DFT results

compound, space group, method, remark, magnetization M [μB/atom], experiment
KLiPt, "P4/nmm, No. 129", r²SCAN+rVV10, -, 0.00, -
Cu4ZrS4, P-42m, HSE06+D3, -, 0.00, -
LiMgFe4P4, "P-3m1, No. 164", r2SCAN meta-GGA, -, 0.00, -
L10 TaIr, -, DFT (PBE), -, 0.00, -
Th2RuPdSb4, "P-4m2, No. 115", DFT (PBEsol), -, 0.00, -
AgMg2InTe4, "Pc, No. 7", r2SCAN meta-GGA, -, 0.00, -
Cu3Ga2Al3, "R3m, No. 160", r2SCAN meta-GGA, -, 0.00, -
LiRhSb, "P4/nmm, No. 129", r²SCAN+rVV10, -, 0.00, -
UAuBi2, "P4/nmm, No. 129", r2SCAN meta-GGA, the magnetic order is undecided, 0.67, "saturation moment per atom = 0.3125 μB (1.8 K, spontaneous magnetization along the easy axis)"
Th3CO3Se, R3m, r²SCAN+rVV10, -, 0.00, -
ThNCl, P4/nmm, HSE06 hybrid DFT, -, 0.00, -
CsSiN2H, C2/c, r2SCAN meta-GGA, -, 0.00, -
YTi6Rh3, "Cmcm, No. 63", r2SCAN meta-GGA, -, 0.00, -
germanium monosulfide, "P2_1/c, No. 14", r²SCAN+D4, -, 0.00, -
BaAl2, "P4/nmm, No. 129", DFT (PBE), -, 0.00, -
Ta8Nb2Hg4C5, "P-3m1, No. 164", r2SCAN meta-GGA, -, 0.00, -